γ-FeO(OH) in Cmc21; r2SCAN+U+rVV10; largest atom-resolved magnetic moment: 3.97 μB; J<sub>s</sub>: 0.00 T; energetic preference for ferromagnetism over the lowest-lying alternative ordering: -106 meV per magnetic atom; vs observed: FeO(OH) (α (goethite), Pnma): ordered moment = 4 μB (for Fe); FeO(OH) (goethite, Pnma): saturation magnetisation = 0.0025 T (weak moment from uncompensated spins at vacancies)
La<sub>3</sub>PdSb<sub>2</sub> in Pnma; DFT-r2SCAN (remark: the magnetic order is undecided); largest atom-resolved magnetic moment: 0.19 μB; J<sub>s</sub>: 0.10 T; magnitude of the spin polarization at the Fermi level: 8 %; energetic preference for ferromagnetism over the lowest-lying alternative ordering: 0.0 meV per magnetic atom
V12O29 in C2/m; r2SCAN+U (remark: the magnetic order is undecided); largest atom-resolved magnetic moment: 0.55 μB; J<sub>s</sub>: 0.05 T; magnitude of the spin polarization at the Fermi level: 98 %; energetic preference for ferromagnetism over the lowest-lying alternative ordering: 0.0 meV per magnetic atom
Li<sub>2</sub>NiW<sub>2</sub>O<sub>8</sub> in P-1; r2SCAN+U; largest atom-resolved magnetic moment: 1.71 μB; J<sub>s</sub>: 0.00 T; energetic preference for ferromagnetism over the lowest-lying alternative ordering: -4 meV per magnetic atom; vs observed: ordered moment = 1.8 μB (triclinic, for Ni, 1.5 K, neutron powder diffraction)
Fe<sub>3</sub>Al<sub>4</sub> in I4/mmm; DFT-r2SCAN (remark: the magnetic order is undecided); largest atom-resolved magnetic moment: 2.41 μB; J<sub>s</sub>: 0.55 T; magnitude of the spin polarization at the Fermi level: 15 %; energetic preference for ferromagnetism over the lowest-lying alternative ordering: 2 meV per magnetic atom
Dy3S2 in R-3m; DFT-r2SCAN (remark: 4f moments left out); largest atom-resolved magnetic moment: 0.17 μB; J<sub>s</sub>: 0.11 T; magnitude of the spin polarization at the Fermi level: 15 %
Co8Rh15WS32 in R-3m; DFT-r2SCAN (remark: the magnetic order is undecided); largest atom-resolved magnetic moment: 2.13 μB; J<sub>s</sub>: 0.04 T
Zn8RhTi7N16 in P1; DFT-r2SCAN (remark: the magnetic order is undecided); largest atom-resolved magnetic moment: 0.39 μB; J<sub>s</sub>: 0.03 T; energetic preference for ferromagnetism over the lowest-lying alternative ordering: -1 meV per magnetic atom
Ca<sub>3</sub>Fe<sub>4</sub>V<sub>6</sub>O<sub>24</sub> in P-1; DFT-r2SCAN; largest atom-resolved magnetic moment: 3.86 μB; J<sub>s</sub>: 0.00 T; energetic preference for ferromagnetism over the lowest-lying alternative ordering: -18 meV per magnetic atom
Fe<sub>2</sub>Ge<sub>3</sub>O<sub>8</sub> in P4<sub>3</sub>2<sub>1</sub>2; r2SCAN+U; largest atom-resolved magnetic moment: 3.31 μB; J<sub>s</sub>: 0.00 T; energetic preference for ferromagnetism over the lowest-lying alternative ordering: -13 meV per magnetic atom
orthorhombic La<sub>2</sub>CoO<sub>4</sub> in Cmce; r2SCAN+U; largest atom-resolved magnetic moment: 2.48 μB; J<sub>s</sub>: 0.00 T; energetic preference for ferromagnetism over the lowest-lying alternative ordering: -80 meV per magnetic atom; vs observed: ordered moment = 2.9 μB (for Co)
In31HfTe16S32 in P1; r2SCAN+rVV10 (remark: the magnetic order is undecided); largest atom-resolved magnetic moment: 0.15 μB; J<sub>s</sub>: 0.00 T
ScZr2Si2 in P4/mbm; DFT-r2SCAN (remark: the magnetic order is undecided); largest atom-resolved magnetic moment: 0.18 μB; J<sub>s</sub>: 0.10 T; magnitude of the spin polarization at the Fermi level: 13 %
Pr<sub>3</sub>Ni<sub>4</sub>Ga<sub>4</sub> in I-43m; DFT-r2SCAN (remark: 4f moments left out); largest atom-resolved magnetic moment: 0.26 μB; J<sub>s</sub>: 0.08 T; magnitude of the spin polarization at the Fermi level: 57 %; energetic preference for ferromagnetism over the lowest-lying alternative ordering: 11 meV per magnetic atom
Cu<sub>2</sub>NiTeO<sub>6</sub> in Ibca; r2SCAN+U; largest atom-resolved magnetic moment: 1.69 μB; J<sub>s</sub>: 0.00 T; energetic preference for ferromagnetism over the lowest-lying alternative ordering: -15 meV per magnetic atom
Ga7WSi8O28 in P1; DFT-r2SCAN (remark: the magnetic order is undecided); largest atom-resolved magnetic moment: 1.26 μB; J<sub>s</sub>: 0.07 T; energetic preference for ferromagnetism over the lowest-lying alternative ordering: 0.0 meV per magnetic atom
NiMnV<sub>4</sub>O<sub>12</sub> in P-1; r2SCAN+U (remark: the magnetic order is undecided); largest atom-resolved magnetic moment: 4.08 μB; J<sub>s</sub>: 0.00 T; energetic preference for ferromagnetism over the lowest-lying alternative ordering: 0.0 meV per magnetic atom
Sc<sub>4</sub>PdTe in Pnma; DFT-r2SCAN (remark: the magnetic order is undecided); largest atom-resolved magnetic moment: 0.19 μB; J<sub>s</sub>: 0.00 T; magnitude of the spin polarization at the Fermi level: 0.00 %; energetic preference for ferromagnetism over the lowest-lying alternative ordering: -1 meV per magnetic atom
TiMnIr<sub>2</sub> in P4/mmm; DFT-r2SCAN; largest atom-resolved magnetic moment: 3.68 μB; J<sub>s</sub>: 0.00 T; magnitude of the spin polarization at the Fermi level: 0.00 %; energetic preference for ferromagnetism over the lowest-lying alternative ordering: -136 meV per magnetic atom
Y<sub>3</sub>CoO<sub>6</sub> in Cmc2<sub>1</sub>; r2SCAN+U; largest atom-resolved magnetic moment: 2.79 μB; J<sub>s</sub>: 0.35 T; energetic preference for ferromagnetism over the lowest-lying alternative ordering: 1 meV per magnetic atom
USnO in P4/nmm; HSE06+D3 (remark: the magnetic order is undecided); largest atom-resolved magnetic moment: 2.12 μB; J<sub>s</sub>: 0.54 T; energetic preference for ferromagnetism over the lowest-lying alternative ordering: 8 meV per magnetic atom
Li<sub>4</sub>Mn<sub>3</sub>Ti<sub>2</sub>O<sub>10</sub> in P-1; r2SCAN+U; largest atom-resolved magnetic moment: 4.14 μB; J<sub>s</sub>: 0.00 T; energetic preference for ferromagnetism over the lowest-lying alternative ordering: -25 meV per magnetic atom
Ti<sub>5</sub>TaCo<sub>4</sub> in P4/mmm; DFT-r2SCAN (remark: the magnetic order is undecided); largest atom-resolved magnetic moment: 1.41 μB; J<sub>s</sub>: 0.27 T; magnitude of the spin polarization at the Fermi level: 31 %; energetic preference for ferromagnetism over the lowest-lying alternative ordering: 2 meV per magnetic atom
Cu16RuMo7O32 in P1; DFT-r2SCAN; largest atom-resolved magnetic moment: 0.66 μB; J<sub>s</sub>: 0.00 T; energetic preference for ferromagnetism over the lowest-lying alternative ordering: -1 meV per magnetic atom